Computed values

[HSE06 hybrid DFT] AlSiCN in Pmn21: calculated least direct gap = 4.79 eV
[HSE06 hybrid DFT] ordered Hg₀.₇₅Zn₀.₂₅Te in I4̄2m, no. 121: calculated least direct gap = 0.47 eV
[HSE06 hybrid DFT] Mg2Te3O8 in C2/c: calculated least direct gap = 4.96 eV, calculated band gap with spin-orbit coupling = 4.90 eV, density = 4.84 g/cm³, energy above competing phases = -28 meV/atom
[HSE06 hybrid DFT] hollandite-type KAlTi₃O₈ in Cm, no. 8: calculated least direct gap = 4.27 eV
[HSE06 hybrid DFT] PbNd₂Si₂Se₈ in C2/c, no. 15 (remark: 4f levels left out): calculated least direct gap = 2.64 eV, calculated band gap with spin-orbit coupling = 2.38 eV
[HSE06 hybrid DFT] Na₂PtSe₂ in Cmc2₁, no. 36: calculated least direct gap = 2.42 eV
[HSE06 hybrid DFT] Sr₃Ge₆O₉N₄ in P3, no. 143: calculated least direct gap = 4.80 eV, calculated band gap with spin-orbit coupling = 4.59 eV
[HSE06 hybrid DFT] RhGeS in P21/c: calculated least direct gap = 0.75 eV
[HSE06 hybrid DFT] CdSb2O6 in P-31m: calculated least direct gap = 3.84 eV
[HSE06 hybrid DFT] Ag₂CdGeSe₄ in I4̄, no. 82: calculated least direct gap = 1.17 eV, density = 5.56 g/cm³, energy above competing phases = -13 meV/atom
[HSE06 hybrid DFT] Ca₃Nb₄O₁₂F₂ in R3̄m, no. 166: calculated least direct gap = 4.53 eV
[HSE06 hybrid DFT] Mn₂Cr₃O₁₂ in P2₁/c, no. 14: calculated least direct gap = 2.35 eV
[HSE06 hybrid DFT] PtGeTe in P213: calculated least direct gap = 0.87 eV
[HSE06 hybrid DFT] SrZrGeO₅ in C2/c, no. 15: calculated least direct gap = 5.50 eV, density = 4.86 g/cm³, energy above competing phases = -10 meV/atom
[HSE06 hybrid DFT] Cd₂SnSiP₄ in I4̄, no. 82: calculated least direct gap = 1.98 eV, density = 4.41 g/cm³, energy above competing phases = 4 meV/atom
[HSE06 hybrid DFT] LuCd₄O(BO₃)₃ in Cm, no. 8: calculated least direct gap = 3.86 eV
[r2SCAN meta-GGA] Na₂MgSn in P6₃/mmc, no. 194: calculated least direct gap = 0.49 eV
[HSE06 hybrid DFT] Sr₃Sc₂O₆ in I4/mmm, no. 139: calculated least direct gap = 4.04 eV
[HSE06 hybrid DFT] 1T-silicon disulfide in P3̄m1, no. 164: calculated least direct gap = 2.87 eV
[HSE06 hybrid DFT] RuMo₂Se₄ in P1̄, no. 2: calculated least direct gap = 0.86 eV; vs lab value: RuMo2Se4 (Chevrel phase, R-3): band gap 1.3 eV
[r2SCAN+rVV10] ordered Mg₀.₇₅Hg₀.₂₅O in Pmn2₁, no. 31: calculated least direct gap = 1.70 eV
[PBE0] Sr3V2O8 in R-3m: calculated least direct gap = 6.36 eV, density = 4.47 g/cm³, energy above competing phases = -70 meV/atom; vs lab value: optical gap 3.75 eV (powder, diffuse reflectance edge)
[HSE06 hybrid DFT] LaPdBi in F-43m: calculated least direct gap = 0.90 eV, density = 9.16 g/cm³, energy above competing phases = -132 meV/atom
[HSE06+D3] AgCuCdGeSe₄ in I4̄, no. 82: calculated least direct gap = 0.95 eV, calculated band gap with spin-orbit coupling = 0.86 eV, density = 5.87 g/cm³, energy above competing phases = 12 meV/atom